We ran PBEsol on Ta2WRu9 (P4/mmm) (+1% biaxial strain in the (001) plane) and found that its unit cell dimension a is 3.877 angstrom, its unit-cell parameter c is 11.43 angstrom, its density is 14.06 g/cm^3, its average nearest-neighbor distance is 2.701 angstrom, its shortest center-to-vertex distance in the W coordination polyhedron is 2.685 angstrom and its longest center-to-vertex distance in the W coordination polyhedron is 2.741 angstrom.
When Ge₃C (P3m1, trigonal) is calculated with SCAN, the V/N is 17.3 Å^3/atom.
We ran LDA on zinc silicon nitride (ZnSiN₂) (R-3m, rhombohedral) (-3% equibiaxial strain in (0001)) and found that its calculated E_g is 2.38 eV.
We ran PET-OMat-S (machine-learned potential) on NiCu₂Hg (P4/mmm, tetragonal) and found that its ΔE_f is 0.13 eV/atom.
When La₂NiZnO₆ (R-3, rhombohedral) (uniaxially strained by -1.5% along [0001]) is calculated with MACE-MPA-0 (machine-learned potential), the strain energy is 1.603 meV atom⁻¹ and the uniaxial stress σ (positive in tension) is -2.883 GPa.
We ran PBE on TiTaMo₆ (P4/mmm, tetragonal) (uniaxially strained by +1% along [100]) and found that its unit-cell parameter c is 6.345 angstrom, its density is 10.38 g/cm^3, its average nearest-neighbor distance is 2.738 angstrom, its shortest center-to-vertex distance in the Ti coordination polyhedron is 2.734 angstrom, its longest center-to-vertex distance in the Ti coordination polyhedron is 2.763 angstrom and its mean transverse normal strain is -0.332 %.
When Sr₂MnNiO₆ (P4/mmm, tetragonal) is calculated with PBEsol, the ΔE_f is -1.99 eV/atom.
Measurements on Si (Fd-3m) find a shear modulus of 66.6 GPa (isotropic aggregate from single-crystal elastic constants), a Young's modulus of 163 GPa (single crystal, listed for {111} crack plane), a Poisson's ratio of 0.279 and a longitudinal speed of sound of 9.05 km/s. Measurements on Si (cubic, Fd-3m) find a Knoop hardness of 11.28 GPa (298 K). When elemental silicon (Si) (C2/m, monoclinic) is calculated with SCC-DFTB (tight binding), the G_H is 56.03 GPa, the Young's modulus (Voigt–Reuss–Hill average) is 139.2 GPa, the isotropic Poisson ratio (VRH) is 0.242, the H_V (empirical estimate) is 8.460 GPa and the polycrystalline longitudinal sound velocity is 8.655 km s⁻¹.
When Mn₂Fe₂CoNi₃ (P4mm, tetragonal) (-1.5% equibiaxial strain in (001)) is calculated with PET-OMat-S (machine-learned potential), the strain energy is 2.290 meV atom⁻¹ and the average in-plane stress (σ_xx + σ_yy)/2 (tensile > 0) is -1.976 GPa.
When In₄B₂N₃P₃ (P3m1, trigonal) is calculated with rev-vdW-DF2, the D(E) averaged from about 0.4 eV below to about 0.4 eV above E_F is 0.195 states/eV per atom.
We ran PBEsol on FeNiTe₂ (P-3m1, trigonal) (-3.6% (11-20) biaxial strain, out-of-plane dimension fixed) and found that its D(E) averaged from about 0.2 eV below to about 0.2 eV above E_F is 0.832 states/eV per atom, its Fermi-surface average of v_F is 3.388 10⁵ m/s, its strain energy is 44.78 meV atom⁻¹ and its average in-plane stress (σ_xx + σ_yy)/2 (tensile > 0) is -12.68 GPa.
When InGa₄Al₃N₈ (Cm, monoclinic) (uniaxially strained by +1% along [001]) is calculated with PBE, the conduction-band effective mass is 0.19 m_e.
When ordered Mg₀.₅Zn₀.₅Te (R3m, rhombohedral) is calculated with vdW-DF-cx, the calculated minimum vertical band gap is 1.398 eV.
We ran r²SCAN on a two-dimensional crystal of SnGeRhVTe₆ (in-plane ε_xx = ε_yy = +1.2%) (remark: doubtful) and found that its VBM depth below vacuum is 5.18 eV.
When Mn2CoPd (P4/mmm) (+2% uniaxial strain along [001]) is calculated with PBEsol, the mean transverse normal strain is -0.738 %.
When NaLiTaNbO₆ (R3, rhombohedral) (-2.4% (0001) biaxial strain, out-of-plane dimension fixed) is calculated with PBE, the conduction-band effective mass is 1.47 m_e.
When Fe₃Co (Cmmm, orthorhombic) (uniaxially strained by +0.8% along [100]) is calculated with PBEsol, the unit cell dimension a is 2.807 angstrom, the lattice parameter b is 3.953 angstrom, the unit-cell parameter c is 7.908 angstrom, the density is 8.572 g/cm^3, the average nearest-neighbor distance is 2.416 angstrom and the shortest center-to-vertex distance in the Fe coordination polyhedron is 2.414 angstrom.
When NaBeSb (P6₃/mmc, hexagonal) (-0.8% equibiaxial strain in (0001)) is calculated with r²SCAN, the lowest Γ-point phonon frequency excluding acoustic modes (imaginary reported as negative) is 49.99 cm⁻¹.
When AlB₅N₆ (Amm2, orthorhombic) (pressurized to 2 GPa) is calculated with rev-vdW-DF2, the calculated E_g is 3.02 eV.
We ran r²SCAN on LaAgOSe (P3m1, trigonal) and found that its ΔE_f is -1.87 eV/atom.
We ran PBEsol on PdAu₃ (I4/mmm, tetragonal) (uniaxially strained by -0.75% along [001]) and found that its V/N is 16.3 Å^3/atom.
When FeNiB₂ (Pmc2₁, orthorhombic) (uniaxially strained by -1.6% along [010]) is calculated with PBEsol, the calculated E_g is 0.00 eV.
When SnGe2N4 (R3m) (+0.8% biaxial strain in the (0001) plane) is calculated with PET-MAD-S 1.6 (machine-learned potential), the strain energy is 2.115 meV atom⁻¹ and the average in-plane stress (σ_xx + σ_yy)/2 (tensile > 0) is 3.813 GPa.
In the lab, unstrained BaSnGe3O9 (P-6c2) shows a volume of 15.04 Å³/atom (diffraction). When BaSnGe₃O₉ (P-6c2, hexagonal) (+1.2% equibiaxial strain in (10-10)) is calculated with MACE-MPA-0 (machine-learned potential), the V/N is 16.0 Å^3/atom.